Calculated properties

compound & symmetry & case & theory & remark & result & lab value \\
\hline
C$_{12}$H$_8$CdN$_8$S$_2$ & P-1 & - & r²SCAN+rVV10 & - & theoretical bandgap in the monolayer limit 2.78 eV; theoretical minimum direct band gap of the monolayer 2.79 eV & - \\
AgO$_{24}$P$_6$Ti$_4$(001) slab & P-1 & terminated by Ti (out of TiO$_2$) over 2 O (out of TiO$_2$) and O, from the bulk band edges & DFT (r2SCAN) & - & CBM depth below vacuum 8.25 eV & - \\
skutterudite iridium triarsenide & - & - & DFT (r2SCAN) & - & volume per atom 19.3 Å³ per atom & volume 18.97 Å³/atom (diffraction) \\
Nb$_2$S$_9$ & P-1 & H$_{\mathrm{i}}$, in the growth that favours it most & r²SCAN+rVV10 with HSE06 band edges & - & formation energy in the +1 charge state with the Fermi level at the valence band maximum 0.35 eV; formation energy in the 0 charge state with the Fermi level at the valence band maximum 0.66 eV; formation energy in the -1 charge state with the Fermi level at the valence band maximum 1.36 eV & - \\
4H-silicon carbide & - & O$_{\mathrm{i}}$-N$_{\mathrm{i}}$ complex & DFT (r2SCAN) & N_i–O_i can rearrange into a lower defect; the host may rearrange around N_i–O_i(+1) & (2+/+) CTL above the VBM 0.14 eV; (+/-) CTL above the VBM 1.16 eV & - \\
Ba$_3$Pt$_2$ & R-3m & - & r²SCAN+rVV10 & - & theoretical bandgap in the monolayer limit 0.00 eV & - \\
In3AlSb4 & I-42m & Sb on In's site, site 4d at 0 0.5 0.25 & r²SCAN+rVV10 with HSE06 band edges & further charges may be stable & E$_{ZPL}$ (electron capture, initial charge +2) 0.56 eV; reorganization energy for electron capture by the q = +2 defect 0.11 eV; average phonon energy for electron capture in charge state +2 19 meV; lower bound on the HR factor for electron capture at charge +2 5.7; configuration-coordinate crossing-point barrier for electron capture by the +2 charge state 0.45 eV; vertical emission energy for radiative electron capture by the +2 state 0.45 eV & - \\
SrPdF4 & I4/mcm & (100) surface, ending in 2 F over SrPd, from the bulk band edges & hybrid DFT (HSE06) & - & CBM depth below vacuum 4.08 eV & - \\
TbAl3Cl12 & P3112 & (10-10) surface, ending in 2 Cl over 2 Al, 4 Cl, 2 Cl, Tb (out of TbCl2) and 4 Cl and, on the other side, ending in 2 Cl over 2 Cl (out of TbCl2), 2 Al, 2 Cl, 2 Cl, 2 Cl and Tb2Cl6 & r²SCAN+rVV10 & - & γ$_{avg}$ 0.11 J/m2; height of occupied surface states above the valence-band maximum (VBM) 0.58 eV; mean tensile surface stress averaged over in-plane directions 0.0 N/m & - \\
Ba2LaMoO6 & C2/m & (31-1) surface, ending in O over O and O & r²SCAN+U & - & sphere-integrated magnetic moment of the topmost molybdenum atoms 0.43 μB & - \\
C$_{10}$H$_{14}$Cl$_4$CoN$_4$ & C2/c & V$_{\mathrm{Cl}}$[0], site 8f at 0.1 0.05 0.63, Cl-rich & r²SCAN+rVV10 & - & E$_f$ (unrelaxed) 3.83 eV; change in total magnetization -1 μB & - \\
C$_4$H$_{14}$F$_2$N$_2$O$_{10}$P$_2$U$_2$(001) slab & P-1 & terminated by H (out of NHF) over NF (out of NHF) and H & r²SCAN+rVV10 & - & directionally averaged tensile surface stress 0.0 N/m & - \\
Mn$_5$Si$_2$(110) slab & P4$_1$2$_1$2 & terminated by Mn$_8$Si$_2$ over Mn & DFT (r2SCAN) & - & sphere-integrated magnetic moment of the topmost manganese atoms 3.91 μB & - \\
Ba2MnV2O8(OH) & P21/m & (10-1) surface, ending in BaO2 over 2 V & r²SCAN+U & - & change in distance of the outermost Ba atoms from the slab midplane on relaxation -0.14 Å; change in distance of the outermost O atoms from the slab midplane on relaxation -0.15 Å & - \\
CO$_8$Rb$_3$V(010) slab & Cm & terminated by Rb over O, from the bulk band edges & DFT (r2SCAN) & - & CBM depth below vacuum 1.41 eV & - \\
NaHgPO4 & Cmcm & (010) surface, ending in half a plane of O over Hg & DFT (r2SCAN) & - & directionally averaged tensile surface stress 1.2 N/m & - \\